Simulation summary

## Ag1 Y4 (No. 87), Pb_Ag defect, 1 in every 5 substituted
r²SCAN results
energy of substitution: -0.7 eV

## In2AlAs3 (Imm2), (010) surface, 12.6 Å film
r²SCAN results
VBM depth below vacuum: 5.2 eV

## Sc1 Te2 Y2(101) surface (No. 127), thickness t = 12.4 Å
HSE results
calculated band gap Eg: 0.0 eV

## Ga3AlN3As (Cm), Si substituting for Ga (next to 4 N), 8.33% Si
r²SCAN results
unit cell dimension a: 12.40 Å
unit-cell parameter b: 3.362 Å
unit cell dimension c: 5.874 Å
average bond length at the dopant site (4 nearest neighbors): 1.860 Å
relative variation of the volume per atom: -0.458 %

## reidite (ZrSiO4) (No. 88)
MACE-MPA-0 (machine-learned potential) results
single-crystal elastic constant C44: 80.06 GPa
isotropic Poisson ratio (VRH): 0.312
longitudinal wave velocity of the polycrystalline aggregate: 8.306 km/s
transverse elastic wave velocity in the polycrystal: 4.343 km/s
Debye temperature derived from elastic moduli: 665.7 K
experiment: ZrSiO4 (I41/amd): Debye temperature 718 K (single crystal, from elastic constants, mean sound speed from measured single-crystal elastic constants); ZrSiO4 (phase not stated): Poisson's ratio 0.25 (298 K); ZrSiO4 (zircon, metamict): longitudinal speed of sound 8.308 km/s (single crystal, 298 K, metamict (radiation-damaged), Hill average from single-crystal elastic constants, ultrasonic pulse), transverse speed of sound 4.479 km/s (single crystal, 298 K, metamict (radiation-damaged), Hill average from single-crystal elastic constants, ultrasonic pulse)

## SrSiAs2, (110) film, about 10 Å thick (on the ordered crystal's own axes), with Bi for the outermost As
GGA-PBEsol results
avg. NN distance rNN: 2.550 Å
thickness t measured between outermost atomic centres: 9.620 Å
distance from a substituted site to the nearest host atom in the film: 2.519 Å

## Ir(10-11) surface (No. 166), thickness t = 11.7 Å
vdW-DF-C09 results
average DOS within approximately ±0.2 eV of the Fermi level: 1.270 states/eV per atom

## I2 S1 Sb2 Se1 (No. 6), 2D sheet, 3L
HISS+SOC results
remark: doubtful
VBM depth below vacuum: 5.9 eV

## Co1 Si1 Ta4 (No. 124)
GGA-PBEsol results
average DOS within approximately ±0.4 eV of the Fermi level: 0.770 states/eV per atom

## Ga6 Pt1 Sr1 (No. 123), V_Ga^0 defect (9-fold site), 32-site supercell, all Δμ = 0 relative to the elemental phases
DFT-LDA results
remark: doubtful: it includes the strain energy of another functional's geometry
ΔEf: 1.6 eV

## MgLi2SiSe3S (Cm)
HSE results
excess enthalpy over a mechanical mixture of I-42m MgLi2SiS4 and I-42m MgLi2SiSe4: 3.120 meV per atom

## Ba1 In1 Rh2, (10-10)-cut slab, ~12 Å thick, indexed on the ordered crystal's axes, outermost Rh replaced by Ir
GGA-PBEsol results
average DOS within approximately ±0.2 eV of the Fermi level: 0.764 states/eV per atom

## Al2 Bi1 O6 Ti1 (No. 146), V_O^0 defect (site 2 of 2), supercell of 40 atoms
HSE results
cell spin magnetic moment: 4 μ_B
maximum local spin moment: 0.780 μ_B

## Al1 Mn1 Nb6 (No. 200), Co_Mn defect, 1 in every 4 substituted
r2SCAN+rVV10 results
energy of substitution: -0.3 eV

## TiVCrMn (F-43m), (110) surface, 8.2 Å film
GGA-PBEsol results
electron work function: 4.7 eV

## Co2 In1 Sc1 (No. 123), Sc_In^0 defect, supercell of 32 atoms
BEEF-vdW results
average DOS within approximately ±0.4 eV of the Fermi level: 0.563 states/eV per atom

## Cu3 Ge1(10-10) surface (No. 194), thickness t = 13.6 Å
PBEsol+D3(BJ) results
remark: doubtful: it includes the strain energy of another functional's geometry
surface formation energy: 2.1 J/m^2

## Co1 Pt1 Ti1 W1 (No. 47), Ir_Pt defect, 1 in every 8 substituted
GGA-PBEsol results
energy of substitution: 0.2 eV

## As1 Cu2 Sb1 Sr1 (No. 129)
DFT-LDA results
remark: doubtful: it includes the strain energy of another functional's geometry
ΔEf: -0.5 eV/atom

## Ag1 Bi6 Pt1 (No. 148)
r²SCAN results
bulk modulus: 47 GPa

## Al7 Cu5 Zr1 (No. 5)
DFT-LDA results
average DOS within approximately ±0.4 eV of the Fermi level: 0.258 states/eV per atom

## brownmillerite-type Ca2Al2O5, Re_Al defect (4-fold site), 1 in every 8 substituted
GGA-PBEsol results
remark: doubtful
calculated maximum bandgap in the neighbourhood of the Fermi energy: 0.744 eV

## WO3 (P4/nmm), Li substituting for W, 1 in 8
GGA-PBEsol results
remark: doubtful: the cell isn't fully relaxed
cell spin magnetic moment: 0.814 μ_B
maximum local spin moment: 0.079 μ_B

## Cr3 Cs1 Rb2 Se6 (No. 8)
HSE results
ΔEf: -1.0 eV/atom

## Cl6 Ge1 Rb1 V1(11-20) surface (No. 149), thickness t = 6.5 Å
HSE results
VBM depth below vacuum: 7.0 eV

## Ni3 Pt1(010) surface (No. 12), thickness t = 6.5 Å
HSE results
remark: doubtful
electron work function: 4.4 eV

## Cd1 Mg1 Te2 (No. 31)
optB88-vdW results
mean atomic volume: 36 Å³/atom

## Sc4As2PSe (P4/mmm)
HSE results
ΔEf: -1.7 eV/atom

## Ta1 W2 (No. 139), V_W^0 defect, supercell size: 27 atoms, chemical potential limit: W-rich
PET-OMat-S (machine-learned potential) results
ΔEf: 4.1 eV

## Br6 Mn2 Pb1, 2D sheet
DFT-LDA results
electron affinity: 4.6 eV

## N8 Si1 Sn1 Y4 Zn2 (No. 8)
v2-sregTM results
calculated band gap Eg: 0.8 eV

## Fe3 Ni4 Pt1 (No. 65)
WC results
remark: doubtful: it includes the strain energy of another functional's geometry
ΔEf: -0.1 eV/atom